r2SCAN gives tetragonal Ba3PbZrO7 [I4mm, no. 107] (remark: no self-trapped carrier was found) an electron self-trapping energy of 0.00 eV.

HSE06 predicts that triclinic K8Sr8PbSn7HCl38F [P1, no. 1] has a theoretical band gap of 4.0 eV.

r2SCAN gives the (11-2) surface of LiY2AsO6 [P21/c] a surface energy of 1.3 J/m².

r2SCAN+rVV10 gives monoclinic W2Te2SeS [P21, no. 4] a formation energy of -0.4 eV per atom.

PBEsol gives tetragonal Zr2GeIrTe2 [P-4m2, no. 115] a volume of 21 Å³ per atom.

r2SCAN+U gives NiTi11O24 [P2] a formation energy of -3.1 eV per atom.

r2SCAN predicts that tetragonal Na3SbS4 [P-421c] has a formation energy of -0.9 eV per atom.

HSE06 with spin-orbit coupling gives tetragonal Ca3MgTeSe3 [P4/mmm, no. 123] a theoretical band gap of 2.2 eV.

r2SCAN predicts that orthorhombic BaCu4Al [Cmmm, no. 65] has a theoretical band gap of 0.0 eV.

r2SCAN predicts that AlTi4N4 [I4/m] has a magnetic moment of 0.0 μB per atom.

r2SCAN predicts that trigonal InSi24Sb8 [P-3m1, no. 164] has a volume of 26 Å³ per atom.

r2SCAN predicts that rhombohedral Ta3N2 [R-3c, no. 167] has a theoretical band gap of 0.0 eV.

r2SCAN+rVV10 gives orthorhombic Ba2LaO3 [Immm, no. 71] a bulk modulus of 93 GPa.

DD-r2SCANH with spin-orbit coupling gives tetragonal Cu2GaAlSe4 [I-4, no. 82] a theoretical band gap of 1.8 eV. In experiments on CuAl0.5Ga0.5Se2 (alloy), the band gap is 2.21 eV (single crystal, 10 K, from A exciton series, wavelength-modulated reflectivity).

r2SCAN predicts that a (01-15)-oriented surface of rhombohedral Pt2Bi3 [R-3, no. 148] has a surface energy of 0.6 J/m².

r2SCAN predicts that the (20-1) surface of K4BaO(CN2)2 [C2/m] has a surface energy of 0.3 J/m².

HSE06 predicts that tetragonal LiMg2AlTe4 [I-42m, no. 121] has a theoretical least direct gap of 3.35 eV and a theoretical band gap with spin-orbit coupling of 3.08 eV.

r2SCAN gives a (113)-oriented surface of tetragonal PtCu2Au5 [P4/mmm, no. 123] a surface energy of 1.2 J/m².

r2SCAN gives trigonal Ir3Pd13Sb16 [P-3m1, no. 164] a shear modulus of 37 GPa and a Young's modulus of 101 GPa.

PBE0 predicts that rhombohedral Ba3Sr3Be2O8 [R32, no. 155] has a theoretical band gap of 5.3 eV.

r2SCAN+rVV10 gives monoclinic AgBi2Te4 [C2/m, no. 12] a density of 7.80 g/cm³, an energy above competing phases of 65 meV/atom, a cohesive energy of 2.75 eV/atom and a states at Fermi level of 0.47 per eV per atom.

r2SCAN predicts that the (11-20) surface of Mg3Pt [P63/mmc] has a surface energy of 1.0 J/m².

r2SCAN gives rhombohedral Mg9Ge2S8 [R3m, no. 160] a shear modulus of 22 GPa and a Young's modulus of 59 GPa.

r2SCAN+U gives K2NiF4-type Sr2CrO4 a volume of 13 Å³ per atom. In experiments on Sr2CrO4 (Pna21), the volume is 14.80 Å³/atom (diffraction).